DFT results

r2SCAN meta-GGA run on LiMgCuSn (space group #216), fixed LiMgPtSn cell finished: λ_e-ph = 0.230, electronic mean free path at T = 300 K = 19.46 nm
GGA-PBEsol run on CoNiCuAl3 (space group #156), -1.6% isotropic strain within the (11-20) plane finished: λ_e-ph = 0.203, electronic mean free path at T = 300 K = 18.02 nm
r2SCAN meta-GGA run on TiGeSi (space group F222) finished: λ_e-ph = 0.337, electronic mean free path at T = 300 K = 10.58 nm
r2SCAN meta-GGA run on HfNiSi2 (space group Pmn21) finished: λ_e-ph = 0.320, electronic mean free path at T = 300 K = 6.958 nm
r2SCAN meta-GGA run on NbTi3Si4 (space group Pm) finished: λ_e-ph = 0.353, electronic mean free path at T = 300 K = 5.941 nm
r2SCAN meta-GGA run on Sr2AuNi2 (space group #71) finished: λ_e-ph = 0.249, electronic mean free path at T = 300 K = 10.64 nm
GGA-PBEsol run on ZrTi3C2 (space group #6) finished: λ_e-ph = 0.307, electronic mean free path at T = 300 K = 5.610 nm
r2SCAN meta-GGA run on ZrNiCu4 (space group F-43m) finished: λ_e-ph = 0.168, electronic mean free path at T = 300 K = 12.25 nm
GGA-PBEsol run on C15 ScNi2 finished: λ_e-ph = 0.250, electronic mean free path at T = 300 K = 5.746 nm
r2SCAN meta-GGA run on CrB-type scandium monosilicide finished: λ_e-ph = 0.239, electronic mean free path at T = 300 K = 9.192 nm
r2SCAN meta-GGA run on TaWMo2N4 (space group Amm2) finished: λ_e-ph = 1.181, electronic mean free path at T = 300 K = 2.683 nm
GGA-PBEsol run on BaCaZnMg (space group F-43m) (remark: doubtful) finished: λ_e-ph = 0.504
r2SCAN meta-GGA run on In2NAs (space group #156), -1.5% isotropic strain within the (10-10) plane (remark: doubtful) finished: λ_e-ph = 0.270, electronic mean free path at T = 300 K = 10.90 nm
r2SCAN meta-GGA run on NbZn (space group #11) finished: λ_e-ph = 0.459, electronic mean free path at T = 300 K = 5.140 nm
r2SCAN meta-GGA run on Ag (elemental silver), -2% uniaxial strain parallel to [110] finished: λ_e-ph = 0.139, electronic mean free path at T = 300 K = 50.37 nm; vs experimental value: unstrained Ag (Fm-3m): electron–phonon coupling constant 0.13 (recommended thermodynamic lambda)
r2SCAN meta-GGA run on Sc3Al (space group #221) (remark: doubtful: two programs disagree under PBEsol) finished: λ_e-ph = 0.508
r2SCAN meta-GGA run on Zr4CN2O (space group P2/m) finished: λ_e-ph = 0.560, electronic mean free path at T = 300 K = 5.935 nm
GGA-PBEsol run on W3TiC4 (space group #25) finished: λ_e-ph = 0.810, electronic mean free path at T = 300 K = 2.803 nm
r2SCAN meta-GGA run on W6PtGa (space group Pm-3) finished: λ_e-ph = 0.319, electronic mean free path at T = 300 K = 5.927 nm
r2SCAN meta-GGA run on TaIr7 (space group #225) finished: λ_e-ph = 0.503, electronic mean free path at T = 300 K = 6.654 nm
GGA-PBEsol run on Ru2Cu (space group #139), fixed Ru2Pt cell (remark: doubtful) finished: λ_e-ph = 0.396
r2SCAN meta-GGA run on VSn (space group #198) (remark: doubtful) finished: λ_e-ph = 0.481, electronic mean free path at T = 300 K = 3.253 nm
r2SCAN meta-GGA run on A15 Nb3Sb finished: λ_e-ph = 0.341, electronic mean free path at T = 300 K = 5.275 nm; vs experimental value: electron–phonon coupling constant 0.3 (polycrystal, by McMillan's formula, McMillan equation)
GGA-PBEsol run on In2GaTe2Se (space group #164), -1.5% isotropic strain within the (11-20) plane finished: λ_e-ph = 0.722, electronic mean free path at T = 300 K = 5.409 nm
r2SCAN meta-GGA run on Cu7Ga (space group #225), fixed Cu7Si cell finished: λ_e-ph = 0.179, electronic mean free path at T = 300 K = 25.57 nm
GGA-PBEsol run on CuGeTe (space group #31), fixed PdGeTe cell finished: λ_e-ph = 0.665, electronic mean free path at T = 300 K = 4.750 nm
GGA-PBEsol run on Cu3Zn (space group Pmm2) finished: λ_e-ph = 0.181, electronic mean free path at T = 300 K = 27.44 nm
GGA-PBEsol run on Hf2ZrNi (space group #123) (remark: doubtful) finished: λ_e-ph = 0.538
r2SCAN meta-GGA run on Nb2IrCo5 (space group Amm2) finished: λ_e-ph = 0.227, electronic mean free path at T = 300 K = 9.183 nm
r2SCAN meta-GGA run on VIr3 (space group #221), fixed TiIr3 cell finished: λ_e-ph = 0.333, electronic mean free path at T = 300 K = 9.916 nm
r2SCAN meta-GGA run on A15 Zr3Au finished: λ_e-ph = 0.620, electronic mean free path at T = 300 K = 3.400 nm
GGA-PBEsol run on rock-salt zirconium mononitride (space group #225) finished: λ_e-ph = 0.689, electronic mean free path at T = 300 K = 6.050 nm; vs experimental value: electron–phonon coupling constant 0.627 (by McMillan's formula from the critical temperature)